Simulation summary

## L10 iron platinum [No. 123]
DFT (r2SCAN) results
net magnetization: 1.77 μ_B/atom
experiment: net moment 1.7 μB/atom

## Al3Co4Ge [No. 123]
DFT (LDA) results
remark: doubtful
average volume per atom: 11.1 Å³ per atom

## CaCuGe2Ru [No. 119]
PET-OMat-S (machine-learned potential) results
average volume per atom: 18.0 Å³ per atom

## Ag4LiI5 [R-3m], on the lattice of Na4LiI5
DFT-PBEsol results
calculated bandgap: 1.12 eV

## antimony pentaselenide [No. 15]
hybrid DFT (HSE06) results
ΔHf: 0.03 eV/atom

## Ca2Te3Zn [No. 182]
HSE12 results
remark: doubtful: the cell and its end members may not have kept one structure
ΔH_mix relative to CaTe (P63/mmc) and ZnTe (P63/mmc): 78.62 meV/atom

## BaBi2Mn2 [No. 139], at 1 GPa
DFT (r2SCAN) results
lattice parameter a: 4.474 Å
c-axis lattice parameter: 14.61 Å
density: 7.554 g/cm^3
nearest-neighbor distance averaged over all atoms: 3.000 Å
shortest Mn nearest-neighbour distance: 2.823 Å
maximum first-shell Mn–neighbour separation r_max: 3.164 Å
experiment: BaBi2Mn2 (ThCr2Si2-type tetragonal, I4/mmm) at ambient pressure: a = 4.49, c = 14.687 Å (300 K, powder XRD)

## AsBa2LuO6 [No. 225]
DFT-PBEsol results
effective mass of electrons: 0.37 m_e

## CaCl3SbSr2 [No. 123]
DFT-PBEsol results
effective mass of electrons: 0.43 m_e

## GaPdRuZr [No. 216], on the lattice of ZrRuCoGa
HISS results
calculated bandgap: 0.00 eV

## AuBiGe [No. 156]
hybrid DFT (HSE06) results
density of states within about 0.2 eV of the Fermi energy: 0.412 states/eV per atom
Fermi velocity averaged over the Fermi surface: 11.47 10⁵ m/s
Voigt–Reuss–Hill shear modulus: 12.60 GPa
modulus of elasticity (Hill average): 34.41 GPa
elastic constant C11: 57.09 GPa
elastic constant C12: 27.45 GPa

## InNaS2 [No. 156]
DFT-PBEsol results
remark: without LO-TO splitting
ω_max(Γ): 300 cm-1
experiment: InNaS2 (rhombohedral layered, R-3m): highest zone-centre phonon 293 cm⁻¹ (film, 300 K, Raman)